DFT results

Compound  Space group  System  Functional  Average volume per atom [Å3/atom]  experiment
monoclinic V3Co4NiSi4  Pm  -2.4% biaxial strain in the (001) plane  PBE  11.6  -
cubic Co3NiFe4  Im-3m  -  MACE-MPA-0 (machine-learned potential)  11.7  -
Pb3Ge2Se5  R-3m  at 1.5 GPa  PBEsol  24.8  -
orthorhombic Ge2N2O  Imm2  -  MACE-MPA-0 (machine-learned potential)  14.1  Ge2N2O (Cmc21): volume 13.68 Å³/atom (diffraction)
coloradoite (mercury(II) telluride)  -  -  PET-OMat-S (machine-learned potential)  37.1  volume 33.85 Å³/atom (diffraction)
rhombohedral SiGe  R-3m  +1% uniaxial strain along [11-20]  GFN1-xTB (tight binding)  23.3  -
rhombohedral CuAuZn2Ge2  R3m  -2% uniaxial strain along [0001]  PET-OMat-S (machine-learned potential)  17.8  -
trigonal Sn2Ge3Si3  P3m1  -  MACE-MPA-0 (machine-learned potential)  25.0  -
rhombohedral In3GaBN5  R3m  -  PET-OMat-S (machine-learned potential)  13.2  -
hexagonal Mo3AlC2  P63/mmc  -  PET-OMAD-S (machine-learned potential)  12.1  -
orthorhombic Mo2P3F3  Cmmm  at 6 GPa  PBE  19.5  -
tetragonal CsRbSn2Cl6  P4/mmm  -  PBEsol  33.2  -
trigonal ZrTa  P-3m1  -  PBEsol  19.9  -
PbSi7C4Ge4  P3m1  -  SevenNet-l3i5 (machine-learned potential)  16.7  -
rock-salt titanium(IV) carbide  Fm-3m  -  rSCAN  10.1  volume 10.13 Å³/atom (diffraction)
Cd2Hg2STe3  Pm  +1.2% biaxial strain in the (100) plane  PW91  34.1  -
cubic scandium(III) nitride  Fm-3m  at 9 GPa  PET-OMat-S (machine-learned potential)  11.0  ScN (Fm-3m) at ambient pressure: volume 11.46 Å³/atom (diffraction)
cubic elemental iron  Fm-3m  -  MACE-MPA-0 (machine-learned potential)  10.3  Fe (Im-3m): volume 11.78 Å³/atom (diffraction)
rock-salt germanium(II) sulfide  Fm-3m  -  LDA  19.0  GeS (Pnma): volume 20.48 Å³/atom (diffraction)
trigonal CdZn7S6Te2  P3m1  -  PBEsol  21.9  -
vacancy-ordered double perovskite caesium hexachloroplumbate(IV)  -  +0.75% uniaxial strain along [111]  RPBE  36.5  unstrained Cs2PbCl6 (Fm-3m): volume 31.57 Å³/atom (diffraction)
tetragonal MnNi3Al2  I4/mmm  I4/mmm order with 56% unlike pairs  MACE-MPA-0 (machine-learned potential)  12.2  -
tetragonal Sr2ScNbO6  I4/mmm  -  PBEsol  13.1  -
tetragonal Ca2NbPbO6  P4/mmm  -  PBEsol  14.2  -
rhombohedral RhCo  R-3m  -  MACE-MPA-0 (machine-learned potential)  13.0  -
H4PF  P63mc  -  LDA  15.2  -
rhombohedral Mg2Zn3Se2Te3  R3m  -  PBEsol  28.1  -
alpha-NaAlO2  R-3m  +1% uniaxial strain along [1-100]  PBE  9.8  -
CsCl-type ScRu  -  +3% uniaxial strain along [110]  SevenNet-l3i5 (machine-learned potential)  16.7  unstrained ScRu (Pm-3m): volume 16.43 Å³/atom (diffraction)
monoclinic Li3V4FeO12  C2  -  PBE+U  12.1  -
15R-carborundum  R3m  -  SevenNet-0+D3(BJ) (machine-learned potential)  10.3  SiC (P3m1): volume 10.33 Å³/atom (diffraction)
trigonal Sn5SiGe6  P31m  -  GFN1-xTB (tight binding)  27.2  -